L12 NbZn3: calculated and measured properties

### Volume
| source | value | notes |
|---|---|---|
| lab | 15.22 Å³/atom | diffraction |
| PBE | 15.21 Å³/atom | calculated |
| rVV10 | 15.47 Å³/atom | calculated |
| N12 | 14.8 Å³/atom | calculated |
| HSE06 | 15.13 Å³/atom | calculated |
| LAK | 15.76 Å³/atom | calculated |
| SCAN | 14.61 Å³/atom | calculated |
| optB88-vdW | 15.41 Å³/atom | calculated |
| WC | 14.46 Å³/atom | calculated |
| LDA | 13.9 Å³/atom | calculated |
| PET-OMat-S (machine-learned potential) | 15.31 Å³/atom | calculated |
| PBEsol | 14.58 Å³/atom | calculated |
| r2SCAN | 14.85 Å³/atom | calculated |
| mBEEF | 14.56 Å³/atom | calculated |
| r2SCAN+rVV10 | 14.68 Å³/atom | calculated |

### Lattice constant a
| source | value | notes |
|---|---|---|
| lab | 3.932 Å | Cu3Au type |
| r2SCAN | 3.901 Å | calculated |
| PBE | 3.932 Å | calculated |
| PBEsol | 3.878 Å | calculated |